Simulation summary

K2BaSi4 [Ima2], +2.4% uniaxial strain along [010], other dimensions held
functional: DFT-PBE
⟨d$_{NN}$⟩: 2.819 Å
shortest Si nearest-neighbour distance: 2.409 Å
maximum distance from Si to its first-shell neighbors: 2.471 Å

As1 S3 Tl3 [R3m], at 1 gigapascals
functional: DFT-PBEsol
electron effective mass: 0.27 m_0

ordered GaTe$_{0.25}$Se$_{0.75}$ [P3m1]
functional: r2SCAN+D3(BJ)
ρ$_{calc}$: 5.145 g/cc
⟨d$_{NN}$⟩: 2.470 Å
unit cell dimension a: 3.837 Å
lattice parameter c: 32.58 Å

Pb6 Se7 Zn1 [R-3m], +3.6% strain applied along the [0001] axis
functional: DFT-PBEsol
cell volume per atom: 27.0 Å3/atom

ordered LiTa$_{0.5}$Nb$_{0.5}$O$_{3}$ [C2], uniaxially strained by +1% along [001], zero transverse strain
functional: DFT-PBE
electron effective mass: 2.09 m_0

Mg2Ge3O8 [P63mc]
functional: rigid-ion Morse (force field)
second-order elastic constant C$_{44}$: 36.37 GPa
isotropic Poisson ratio (VRH): 0.323
polycrystalline longitudinal sound velocity: 7.308 km/s
S-wave velocity of the polycrystalline material: 3.740 km/s
Θ$_{D}$ (elastic): 570.5 K

alpha-titanium [P6$_{3}$/mmc]
functional: DFT-r2SCAN
cell volume per atom: 17.3 Å3/atom
experimental value: volume 17.66 Å³/atom (diffraction)

sodium carbonate [C2/m], (001) plane strained biaxially by -0.75%
functional: DFT-PBE
maximum distance from O to its first-shell neighbors: 1.301 Å
strain perpendicular to the (001) plane: 0.770 %

ordered GaP$_{0.5}$As$_{0.5}$ [Cm], (100) plane strained biaxially by -2%
functional: DFT (LDA)
harmonic average of the effective mass of holes over crystal directions: 0.164 m_0
strain energy E$_{s}$: 9.610 meV atom⁻¹
half-trace of the in-plane stress tensor (compression negative): -3.649 GPa

Ge1 V1 Zn2 [P4/mmm], at the lattice parameters of HfZn$_{2}$Ge
functional: DFT-PBE
electronic density of states near the Fermi level (within about 0.2 eV): 0.938 states/eV per atom
average Fermi velocity: 3.148 10⁵ m/s
spin polarisation in the vicinity of the Fermi level: 57.90 %
maximum site-projected spin moment: 1.714 μ_B

hafnium silicate [P-42$_{1}$m], at 5 gigapascals
functional: GLLB-SC
electron effective mass: 2.29 m_0

bismuthinite (bismuth sulfide) [Pnma], (001) plane strained biaxially by +1.2%
functional: PBE+D3(BJ)
cell volume per atom: 24.6 Å3/atom
experimental value: unstrained Bi2S3 (Pnma): volume 25.36 Å³/atom (diffraction)

Ca2FeTaO6 [P4/mmm]
functional: DFT-PBEsol
formation enthalpy: -2.58 eV per atom

hexagonal yttrium orthoaluminate
functional: DFT-PBEsol
ρ$_{calc}$: 4.665 g/cc
⟨d$_{NN}$⟩: 1.931 Å
unit cell dimension a: 3.444 Å
lattice parameter c: 11.36 Å
shortest interatomic distance involving Al: 1.809 Å
experimental value: a = 3.68, c = 10.52 Å ((1,0)-type); YAlO3 (perovskite, Pnma): density 5.37 g/cm³ (single crystal)

Bi2 Ge1 Te4 [R3m], (0001) plane strained biaxially by +3%
functional: rVV10
strain perpendicular to the (0001) plane: -3.179 %

PtCuIn [F-43m]
functional: DFT-PBE
remark: doubtful: it includes the strain energy of another functional's geometry
formation enthalpy: -0.09 eV per atom

ordered InGa$_{0.5}$Al$_{0.5}$O$_{3}$ [P-6m2], (0001) plane strained biaxially by +1%
functional: DFT-PBE
cell volume per atom: 11.8 Å3/atom

beta′-ZnAg [Pm-3m]
functional: DFT-r2SCAN
cell volume per atom: 15.6 Å3/atom
experimental value: volume 15.72 Å³/atom (diffraction)

B2 C2 Gd1 [P4/mbm]
functional: PBE+U
magnetization M: 1.44 μB per atom

Mg1 O2 Pb1 [Amm2]
functional: MACE-MPA-0+D3(BJ) (machine-learned potential)
cell volume per atom: 14.4 Å3/atom

ordered Sn$_{0.4}$Si$_{0.6}$C [R3m], (10-10) plane strained biaxially by +1%
functional: DFT-PBEsol
cell volume per atom: 12.7 Å3/atom

Cu3 Li1 O2 [R-3m]
functional: DFT-HSE06
computed direct band gap: 2.679 eV

Sb3 Th5 [P6$_{3}$/mcm]
functional: r2SCAN+D3(BJ)+SOC
electronic density of states near the Fermi level (within about 0.4 eV): 0.974 states/eV per atom

CSi3O8 [P3m1]
functional: HSE06@PBE
computed direct band gap: 7.043 eV